DFT results

According to SevenNet-0+D3(BJ) (machine-learned potential), Cd2ZnTe3 (I-4m2) (at 2 GPa) has a volume of 31.0 Å³/atom.
According to SevenNet-0 (machine-learned potential), Mg3Na2P2S (No. 123) (biaxial ε∥ = -1.6%, (001) plane) has an energy relative to the unstrained cell of 3.626 meV/atom and a mean in-plane stress, positive in tension of -1.960 GPa.
At the optB88-vdW level, ZrTiS4 (P-3m1) (+1.8% shear strain between [0001] and [1-100]) shows a calculated smallest direct gap of 0.366 eV.
According to GGA-PBEsol, ordered Ge0.5Si0.5O2 (No. 109) has a mean electron mass of 0.31 m_e.
At the GGA-PBE level, HgZn2PSb (No. 99) shows a density of states within about 0.2 eV of the Fermi level of 0.365 states/eV per atom.
At the r²SCAN level, hafnium disilicide (No. 191) shows a density of states within about 0.2 eV of the Fermi level of 0.496 states/eV per atom, a mean Fermi velocity of 7.917 10⁵ m/s and an energy relative to the Cmcm structure of 431.7 meV/atom.
At the optB88-vdW level, Cd3Zn2S3Se2 (No. 8) (+0.75% uniaxial deformation along [001]) shows a calculated band gap of 0.91 eV.
According to rev-vdW-DF2, a freestanding sheet of WAsBr (remark: without LO-TO splitting) has a top optical phonon of 273 cm-1.
At the GGA-PBE level, HfPbO4 (No. 115) (same cell size and shape as HfZrO4) shows a mean distance to the nearest neighbour of 2.084 Å and a mean distance from the Pb site to its 4 nearest neighbours of 2.118 Å.
At the CHGNet 0.3.0 (machine-learned potential) level, Hf2TiO6 (P-3m1) (at 20 GPa) shows a volume of 9.6 Å³/atom.
According to PET-OMAD-S (machine-learned potential), Ba2ZrTiO6 (P4/mmm) has a volume of 13.6 Å³/atom.
At the GGA-PBEsol level, Sc2RuFeO6 (No. 146) (remark: doubtful: it includes the strain energy of another functional's geometry) shows an energy of formation of -2.30 eV/atom.
According to MACE-MPA-0 (machine-learned potential), Sb3Al4P4As3 (No. 160) has a lowest optical phonon at the zone centre (negative if imaginary) of 14.53 cm⁻¹.
According to GGA-PBE, ZnSnO3 (R32) (remark: doubtful) has a static permittivity of 16.9.
At the GGA-PBEsol level, Ti2TaVC4 (No. 12) (biaxial ε∥ = -1.5%, (001) plane) shows a density of states within about 0.2 eV of the Fermi level of 0.356 states/eV per atom, an energy relative to the unstrained cell of 10.23 meV/atom and a mean in-plane stress, positive in tension of -10.62 GPa.
At the GGA-PBEsol level, Lu2YAlO6 (No. 87) (same cell size and shape as Lu2ScAlO6) shows a mean electron mass of 0.55 m_e.
According to SevenNet-l3i5 (machine-learned potential), bismuth (No. 194) has a volume of 31.5 Å³/atom. In experiments on Bi (R-3m), the volume is 34.99 Å³/atom (4 K, diffraction).
At the GGA-PBEsol level, ordered Cd0.5Zn0.5S (No. 156) (+1% uniaxial deformation along [11-20]) (remark: doubtful: it includes the strain energy of another functional's geometry) shows an energy relative to the unstrained cell of 1.879 meV/atom.
According to GGA-PBEsol, wurtzite beryllium sulfide (No. 186) has an energy of formation of -1.09 eV/atom. Measurements on BeS (F-43m) find a formation enthalpy of -55.8 kcal/mol (298 K).
According to r²SCAN, Mg4SnSiO8 (P3m1) has a volume of 11.2 Å³/atom.
At the GGA-PBEsol level, ZrSnS4 (No. 115) (remark: doubtful) shows a density of states within about 0.2 eV of the Fermi level of 0.111 states/eV per atom.
According to GGA-PBEsol, YCd3Si2 (No. 191) has a volume of 20.9 Å³/atom.
According to RPBE, TaCoAl2 (No. 123) (remark: doubtful) has a net moment of 0.11 μB/atom.
At the LDA level, InAlZnO4 (R3m) shows a density of 5.884 g/cm³, a mean distance to the nearest neighbour of 1.930 Å, a lattice constant a of 3.229 Å, a lattice constant c of 25.42 Å and a mean distance from the Al site to its 5 nearest neighbours of 1.867 Å.
According to MACE-MPA-0 (machine-learned potential), LiAgClBr (No. 123) (+2.4% equibiaxial strain in (100), other strain components zero) (remark: without LO-TO splitting) has a top optical phonon of 127 cm-1.
According to GGA-PBEsol, Pt6TiSi2 (No. 174) (biaxial ε∥ = -1%, (0001) plane) has a density of states within about 0.2 eV of the Fermi level of 0.221 states/eV per atom, an energy relative to the unstrained cell of 1.466 meV/atom and a mean in-plane stress, positive in tension of -1.639 GPa.
According to GGA-PBEsol, Ba2CuMoSe6 (I4/m) has a net moment of 0.13 μB/atom.
According to HSE, a sheet of MnCl2 (on the lattice of MgCl2) has an ionization energy of 7.84 eV.
According to PW91, Co6PtNi (P4/mmm) (remark: doubtful: it includes the strain energy of another functional's geometry) has an energy of formation of 0.01 eV/atom.
At the rev-vdW-DF2 level, TiTaSiGe (No. 47) shows a density of states within about 0.2 eV of the Fermi level of 0.471 states/eV per atom.
At the PET-OMAD-S (machine-learned potential) level, PbFCl-type lanthanum oxychloride (biaxial ε∥ = +3%, (100) plane) shows an energy relative to the unstrained cell of 9.082 meV/atom and a mean in-plane stress, positive in tension of 1.340 GPa.
According to GGA-PBE, Mg3N2O8 (No. 14) (remark: without LO-TO splitting) has a top optical phonon of 1004 cm-1.